La3NbO7 in Cmcm, +1.6% uniaxial strain along [010] | GGA-PBEsol | V/N: 15 Å³/atom; vs measured: unstrained La3NbO7 (Cmcm): volume 15.01 Å³/atom (diffraction)
karelianite (vanadium(III) oxide), biaxial ε_∥ = -1%, (112̄0) plane | HSE06 | max. atomic spin moment m_s: 1.897 μB; vs measured: unstrained V2O3 (R-3c): ordered moment 1.2 μB (for V)
Ag3AuCd2O8 in P-1, -3.6% biaxial strain in the (010) plane, other dimensions held | GGA-PBEsol (remark: doubtful) | direction-averaged hole mass m_h (harmonic mean): 3.666 m₀
tetragonal NpRh₂Ge₂ in I4/mmm, +1.5% axial strain in the [001] direction | HSE06 | calculated bandgap energy: 0.0 eV
orthorhombic Fe₂Ni₅Pd₅ in Pmmm, Pmmm configuration, 67% heteroatomic pairs | PET-OMat-S (machine-learned potential) | V/N: 13 Å³/atom
tetragonal Ca₄ZnO₅ in I4, biaxial ε_∥ = +1%, (001) plane | GGA-PBEsol | V/N: 13 Å³/atom
ScAl3N4 in R3m, -0.75% biaxial strain in the (11-20) plane | HSE06 | calculated minimum direct energy gap: 4.477 eV | E(ε) − E(0): 1.706 meV atom⁻¹ | mean in-plane stress σ_∥ (positive = tensile): -3.071 GPa
InAl3As3P in Amm2, +3% shear strain between [100] and [001] | revTPSS | median optical transition energy: 4.338 eV | E(ε) − E(0): 3.100 meV atom⁻¹ | shearing stress: 1.405 GPa